Relaxed structures from a DFT study of interstitial P in Si (Fd-3m)

They can include metastable forms and reference structures, such as a clean host or a free molecule. Learned potentials proposed many of the starting structures, and made any amorphous part.

A periodic cell (PSi54, net moment 1 μB), relaxed in r2SCAN with forces of up to 0.33 eV/Å left:
55
Lattice="8.1665 -8.1665 0 8.1665 0 8.1665 0 -8.1665 8.1665" pbc="T T T"
Si 7.478 -6.147 2.037
Si 2.051 -0.72 2.032
Si 4.727 -3.394 2.11
Si 8.843 -10.225 3.407
Si 6.122 -7.491 3.41
Si 3.391 -4.771 3.455
Si 7.499 -8.844 4.744
Si 10.186 -6.138 4.742
Si 4.772 -6.143 4.779
Si 2.031 -3.391 4.782
Si 7.478 -3.407 4.774
Si 4.74 -0.682 4.786
Si 0.854 -5.058 5.909
Si 6.07 -10.2 6.012
Si 3.497 -7.594 6.129
Si 8.836 -7.487 6.129
Si 6.119 -4.768 6.14
Si 11.547 -10.213 6.163
Si 4.82 -8.91 7.499
Si 10.191 -8.83 7.497
Si 2.161 -6.262 7.456
Si 7.482 -6.128 7.492
Si 12.899 -6.123 7.473
Si 4.756 -3.411 7.496
Si 10.203 -3.412 7.49
Si 7.489 -0.687 7.496
Si 7.087 -11.074 7.839
P 8.294 -12.926 7.924
Si 8.867 -15.671 8.849
Si 11.547 -12.952 8.828
Si 6.027 -12.958 8.905
Si 3.415 -10.238 8.858
Si 14.283 -10.21 8.86
Si 6.13 -7.492 8.861
Si 11.565 -7.483 8.876
Si 8.846 -4.772 8.86
Si 8.82 -10.05 8.973
Si 10.146 -11.591 10.159
Si 12.917 -8.863 10.224
Si 4.741 -6.139 10.186
Si 10.207 -6.117 10.232
Si 7.48 -3.41 10.207
Si 7.48 -8.757 10.306
Si 14.273 -12.949 11.544
Si 11.522 -10.251 11.544
Si 11.557 -15.67 11.566
Si 8.819 -12.937 11.57
Si 6.12 -10.193 11.606
Si 8.864 -7.475 11.617
Si 12.885 -11.615 12.888
Si 10.219 -8.875 12.939
Si 7.425 -6.189 12.877
Si 14.279 -15.662 14.318
Si 11.537 -12.946 14.285
Si 8.842 -10.217 14.304

A periodic cell (PSi54, net moment 1 μB), relaxed in r2SCAN with forces of up to 0.34 eV/Å left:
55
Lattice="8.1665 -8.1665 0 8.1665 0 8.1665 0 -8.1665 8.1665" pbc="T T T"
Si 7.485 -6.158 2.033
Si 4.764 -3.432 2.049
Si 2.062 -0.709 2.011
Si 8.904 -10.269 3.348
Si 6.136 -7.506 3.412
Si 3.386 -4.766 3.423
Si 7.605 -8.874 4.7
Si 10.195 -6.169 4.758
Si 4.741 -6.149 4.772
Si 7.474 -3.452 4.77
Si 2.041 -3.416 4.771
Si 4.76 -0.711 4.772
P 5.407 -8.609 5.776
Si 6.371 -10.587 5.857
Si 8.813 -12.916 6.136
Si 11.572 -10.235 6.146
Si 8.869 -7.535 6.149
Si 3.272 -7.425 6.144
Si 6.104 -4.805 6.139
Si 10.233 -8.866 7.51
Si 7.465 -6.183 7.477
Si 12.933 -6.158 7.5
Si 1.97 -6.067 7.515
Si 10.198 -3.454 7.468
Si 4.765 -3.43 7.497
Si 7.483 -0.717 7.493
Si 7.527 -11.601 7.56
Si 4.562 -8.596 7.783
Si 8.843 -15.681 8.848
Si 3.389 -10.283 8.849
Si 8.836 -4.822 8.841
Si 6.117 -12.959 8.865
Si 11.559 -12.932 8.873
Si 8.864 -10.199 8.89
Si 14.294 -10.242 8.863
Si 11.583 -7.509 8.887
Si 6.153 -7.439 8.968
Si 10.225 -11.562 10.243
Si 12.949 -8.875 10.225
Si 4.745 -6.131 10.235
Si 10.205 -6.148 10.227
Si 7.489 -3.454 10.197
Si 7.488 -8.868 10.254
Si 14.301 -13.01 11.545
Si 11.566 -15.692 11.576
Si 8.846 -12.959 11.57
Si 6.12 -10.244 11.589
Si 11.604 -10.219 11.62
Si 8.852 -7.51 11.606
Si 12.92 -11.722 12.858
Si 7.482 -6.154 12.949
Si 10.197 -8.879 12.957
Si 14.289 -15.687 14.309
Si 11.563 -12.99 14.3
Si 8.832 -10.251 14.3
